tetragonal FeCl2 (P42/mnm, no. 136) by GGA-PBE (remark: not the ground state) → magnetic moment per atom 1.33 Bohr magnetons per atom [experimental value: FeCl2 (R-3m): saturation moment per atom 1.467 μB (single crystal, in a saturating field, 4.2 K, saturation magnetisation above the metamagnetic transition)]
MnFe3Pd2Ni2 (P4mm) by GGA-PBEsol → magnetic moment per atom 1.79 Bohr magnetons per atom
perovskite CsCdF3 by GGA-PBEsol → cell volume per atom 17.8 Å3/atom
CsO3Br (R3m) by PET-OMAD-S (machine-learned potential) (remark: without LO-TO splitting) → highest optical phonon frequency at Γ 773 cm⁻¹